First-principles data

HSE06@PBE gives NaLaSn2O6 in I-42m a calculated bandgap of 3.24 eV. PW91 gives Mn₆AuGaC₂ in No. 123 ((100) biaxial strain, ε = +1%) a calculated bandgap of 0.00 eV. GW (G₀W₀@PBE) predicts that Ga₂CS in No. 160 (ε_[0001] = +2%, uniaxial) has a calculated bandgap of 1.54 eV. r2SCAN predicts that KNiF₃ (potassium trifluoronickelate) in No. 140 (remark: not the ground state) has a calculated bandgap of 2.55 eV. In experiments on KNiF3 (cubic perovskite, Pm-3m), the band gap is 6.2 eV (approximate value). HSE06@PBE predicts that Sn₂GeSi₃N₈ in No. 6 (ε_[001] = -2.4%, uniaxial) has a calculated bandgap of 3.11 eV. TASK gives Sn₂SSe in No. 11 a calculated bandgap of 1.29 eV. GW (G₀W₀@PBE) predicts that Ba₂OTe in No. 166 ((112̄0) biaxial strain, ε = +1.5%) has a calculated bandgap of 1.89 eV. Measurements on unstrained Ba2OTe (P4/nmm) find an optical gap of 3.0 eV (approximate value). PBE gives LaLuO₃ (lanthanum lutetium oxide) in No. 164 a calculated bandgap of 3.27 eV. Experiment gives LaLuO3 (Pnma) an optical gap of 5.6 eV (at an unstated temperature, on a single crystal).